Computed values

Task: estimate the GGA-PBEsol result for cubic Li4Zn4SbP3 (P-43m).
Answer: B0 62 GPa

When Bi2Se3 (R-3m) is measured, the formation enthalpy is -139.6 kJ/mol (powder, 298 K, EMF of concentration cells).
Task: estimate the PBE+D4 result for orthorhombic bismuth selenide (remark: doubtful: it includes the strain energy of another functional's geometry).
Answer: formation enthalpy -0.36 eV per atom

Task: estimate the r2SCAN meta-GGA result for the (11-20) surface of hexagonal RbSrCO3F (P-6m2) (film 13.2 angstroms in thickness).
Answer: CBM depth below vacuum 1.26 eV

Task: estimate the PBE+D3(BJ) result for a 2D sheet of orthorhombic NbMoSe4 (Pmmn) (N = 2 layers).
Answer: energy of cleavage 0.62 J/m2

Q: What does r2SCAN meta-GGA give for a P_Si center (site 1 of 3) in tetragonal ordered Ge0.1Si0.9 (I-4) (substitution level 1/27)?
A: The a-axis length is 8.603 Å, the length of lattice vector c is 5.448 Å, the mean dopant-site bond length (CN = 4) is 2.335 Å and the relative variation of the volume per atom is -0.890 %.

Task: estimate the GGA-PBEsol result for the (100) surface of tetragonal LaBiOSe2 (P4/nmm) (film 8.2 angstroms in thickness).
Answer: γ_surf 0.54 J/m2

Task: estimate the r2SCAN meta-GGA result for the (100) surface of monoclinic Ti5VN6 (C2/m) (film 18.8 angstroms in thickness).
Answer: average distance from each atom to its closest neighbor 2.061 Å, distance between the top and bottom atomic planes of the slab 17.02 Å and shortest interatomic distance d_min 1.960 Å

Task: estimate the optB86b-vdW result for a neutral Co_Pt center in rhombohedral Co3PtGeSi3 (R3) (32-atom supercell, referenced to the pure elements) (remark: doubtful: it includes the strain energy of another functional's geometry).
Answer: energy of formation -0.65 eV

Task: estimate the GGA-PBEsol result for the (10-10) surface of Au2CuSn3 (P-3m1) (3.7 Å film) (remark: doubtful).
Answer: density of states N(E) averaged over approximately EF ± 0.2 eV 0.587 states/eV per atom

Task: estimate the optB88-vdW result for Te substituting for P in Al2B2N2AsP (P-6m2) (1 in 4) (remark: doubtful: it includes the strain energy of another functional's geometry).
Answer: substitutional energy 3.20 eV

Q: What does GGA-PBE give for the (11-20) surface of wurtzite aluminum phosphide (film 11.7 angstroms in thickness)?
A: The γ_surf is 0.81 J/m2.

Task: estimate the optB88-vdW result for a neutral V_Se center (next to 3 W) in a sheet of NbW2S3Se3 (periodic cell with 27 atoms).
Answer: electron work function 5.75 eV